Simulation summary

Calculations on Pd2CuAl4 (P4/mmm, No. 123) with HSE12 yield a theoretical band gap of 0.00 eV. Calculations on MnGa4 (Im-3m) (+1% biaxial strain in the (001) plane) with HISS yield a theoretical band gap of 0.00 eV. Experiment gives unstrained MnGa4 (Im-3m) a band gap of 0 eV (a metal, no gap). Calculations on ZnAlSiN3 (P2_1, No. 4) with PET-MAD-S 1.6 (machine-learned potential) yield a mean atomic volume of 10.4 Å³/atom. With PET-MAD-S 1.6 (machine-learned potential), we obtain for Sn2Pb3Si3 (Cmm2) a lowest q = 0 optical phonon frequency ν_opt (minus sign if imaginary) of 23.87 cm⁻¹.